## ZrTa2C3 (space group Immm, No. 71)
r2SCAN results
ΔH_f: -0.9 eV/atom

## ordered Si0.5Ge0.5 (space group P6_3/mmc, No. 194)
r2SCAN results
DOS near E_F (about ±0.2 eV): 0.337 states/eV per atom
⟨v_F⟩: 11.83 10⁵ m/s
shear modulus (VRH average): 32.56 GPa
Hill-averaged Young's modulus: 86.11 GPa
relative energy vs. the P3m1 polymorph: 456.2 meV atom⁻¹
VRH Poisson's ratio: 0.323

## Sn2Hf4SiGeO16 (space group P-4m2, No. 115), -0.8% uniaxial strain along [110]
r2SCAN results
V/N: 12 Å3/atom

## ordered TiS0.5Se1.5, atomically thin sheet
SevenNet-0 (machine-learned potential) results
ΔH_f: -1.2 eV/atom

## MnCrO4 (space group P2_1/m, No. 11), +1.6% uniaxial strain along [001]
PBEsol results
longest center-to-vertex distance in the O coordination polyhedron: 1.918 angstrom
mean transverse strain ε_trans: -0.858 %

## Sc2BiO4I (space group P4/mmm)
rev-vdW-DF2 results
direction-averaged hole mass m_h (harmonic mean): 0.886 mₑ

## Zr2Ge2PBr (space group P4mm, No. 99)
PET-MAD-S 1.6 (machine-learned potential) results
ΔH_f: -0.9 eV/atom

## ZnCd2Pt (space group P4/mmm, No. 123), -1% uniaxial strain along [001]
optB88-vdW results
V/N: 19 Å3/atom

## CuCl2 (copper(II) chloride) (space group Fm-3m, No. 225)
PBE+D3(BJ) results
V/N: 19 Å3/atom
experimental value: CuCl2 (C2/m): volume = 21.92 Å³/atom (diffraction)

## TiAl2SrO6 (space group P4/mmm, No. 123)
PBEsol results
electron effective mass m*: 0.88 mₑ

## anatase titanium dioxide (space group I4_1/amd, No. 141), +3% biaxial strain in the (001) plane
Buckingham (force field) results
remark: without LO-TO splitting
highest optical phonon frequency at Γ: 709 cm⁻¹
experimental value: unstrained TiO2 (anatase, I41/amd): highest zone-centre phonon = 639 cm⁻¹ (powder, Raman)

## Sn2Ni2CuAg3 (space group Pm, No. 6), -2% biaxial strain in the (001) plane
PBEsol results
V/N: 15 Å3/atom

## TlYOSe (space group Pmm2, No. 25), +0.8% biaxial strain in the (010) plane
PBE results
direction-averaged hole mass m_h (harmonic mean): 0.580 mₑ
elastic strain energy: 0.658 meV atom⁻¹
average in-plane stress (tensile positive): 0.477 GPa

## AuAgO2 (space group P-3m1, No. 164)
r2SCAN results
DOS near E_F (about ±0.2 eV): 0.576 states/eV per atom
⟨v_F⟩: 2.667 10⁵ m/s

## PbTaS2 (space group P6_3/mmc, No. 194)
PBEsol results
ΔH_f: -0.9 eV/atom

## GaP (gallium phosphide) (space group P6_3mc, No. 186), on the lattice of GaAs
PBE results
calculated VBM–CBM gap: 0.6 eV
experimental value: GaP (P63mc): band gap = 2.19 eV (nanostructure, film, 10 K, photoluminescence excitation)

## Mn3Pt (space group P63/mmc), +4.5% uniaxial strain along [1-100]
LDA results
V/N: 11 Å3/atom
experimental value: unstrained Mn3Pt (Pm-3m): volume = 14.08 Å³/atom (diffraction)

## half-Heusler BiCuMg
PBEsol+SOC results
V/N: 21 Å3/atom

## Au2MgSiO4 (space group P-3m1, No. 164)
PBE results
V/N: 14 Å3/atom

## ordered PbSe0.6Te0.4 (space group C2/m, No. 12), +1% biaxial strain in the (001) plane
PET-MAD-S 1.6 (machine-learned potential) results
elastic strain energy: 1.474 meV atom⁻¹
average in-plane stress (tensile positive): 0.735 GPa

## PbGeH8 (space group Amm2, No. 38)
PBEsol results
DOS near E_F (about ±0.2 eV): 0.151 states/eV per atom

## Ti2YLaO6 (space group P-3m1, No. 164)
PBE results
magnetic moment: 0.0 μB/atom

## ilmenite-type MgGeO3 (space group R-3), at 2.5 GPa
PBE results
remark: doubtful: the cell isn't fully relaxed
electron effective mass m*: 0.31 mₑ

## MoZr3C4 (space group C2/m, No. 12), +1.5% uniaxial strain along [001]
PBEsol results
unit cell dimension a: 10.71 angstrom
lattice parameter b: 3.224 angstrom
c lattice constant: 5.679 angstrom
crystallographic density D_x: 7.194 g/cc
average distance from each atom to its closest neighbor: 2.257 angstrom
minimum first-shell distance around C: 2.231 angstrom

## AlCuNiW (space group P4mm, No. 99)
PET-OMat-S (machine-learned potential) results
V/N: 13 Å3/atom

## MoW2 (space group P-3m1, No. 164)
EAM (force field) results
V/N: 16 Å3/atom

## Li2GeWS6 (space group R3, No. 146)
PBEsol results
V/N: 19 Å3/atom

## RbK3SeTe4 (space group Imm2, No. 44), -1.5% biaxial strain in the (001) plane
PBEsol results
elastic strain energy: 1.883 meV atom⁻¹
average in-plane stress (tensile positive): -0.492 GPa

## Ti2AlCuO6 (space group R3, No. 146), -1% uniaxial strain along [1-100]
HSE06 results
calculated smallest valence-to-conduction band gap at the same k-point: 2.202 eV

## GeZr4O10 (space group I4/mmm, No. 139), at 16 GPa
rigid-ion Morse (force field) results
V/N: 10 Å3/atom

## MoAsI (space group Pnma, No. 62), at 2 GPa
r2SCAN+rVV10 results
calculated VBM–CBM gap: 0.0 eV

## YInN2 (space group P4/nmm), +1.6% uniaxial strain along [110]
PBE results
elastic strain energy: 2.060 meV atom⁻¹
tension-positive uniaxial stress: 2.988 GPa